Q: What does r2SCAN+rVV10 give for CsWBr6 (space group R-3)?
A: The largest local moment is 0.66 Bohr magnetons, the spontaneous magnetization is 0.00 T and the energy of the lowest non-ferromagnetic order relative to the ferromagnetic state is -3 meV per magnetic atom.

Task: estimate the r²SCAN result for MnCuGe (manganese copper germanide) (space group No. 216).
Answer: largest local moment 3.92 Bohr magnetons, spontaneous magnetization 1.00 T, magnitude of the spin polarisation P at the Fermi energy 57 % and energy of the lowest non-ferromagnetic order relative to the ferromagnetic state 132.1 meV per magnetic atom

Task: estimate the r²SCAN result for caesium tetrachlorocuprate (space group No. 62) (remark: the magnetic order is undecided).
Answer: largest local moment 0.58 Bohr magnetons, spontaneous magnetization 0.00 T and energy of the lowest non-ferromagnetic order relative to the ferromagnetic state -1 meV per magnetic atom
In the lab, Cs2CuCl4 (tetragonal layered, I4/mmm) shows a saturation moment per atom of 0.1557 μB (in the basal plane, 2 K, SQUID magnetization).

Task: estimate the r2SCAN+U result for VBrCl (space group I41md).
Answer: largest local moment 2.51 Bohr magnetons, spontaneous magnetization 0.00 T and energy of the lowest non-ferromagnetic order relative to the ferromagnetic state -15.2 meV per magnetic atom